K₂O [R-3m, rhombohedral]
functional: HSE06
volume per atom: 26.3 Å³/atom
measured: K2O (Fm-3m): volume = 22.22 Å³/atom (diffraction)

Co8NiAg [P3m1]
functional: PBEsol
volume per atom: 11.1 Å³/atom

Ti3Al [Pm-3n]
functional: r²SCAN+SOC
volume per atom: 16.7 Å³/atom
measured: Ti3Al (P63/mmc): volume = 16.72 Å³/atom (300 K, diffraction)

Na₃TeF [Pm-3m, cubic], under biaxial strain of +1% in the (001) plane
functional: PET-MAD-S 1.6+D3(BJ) (machine-learned potential)
volume per atom: 19.6 Å³/atom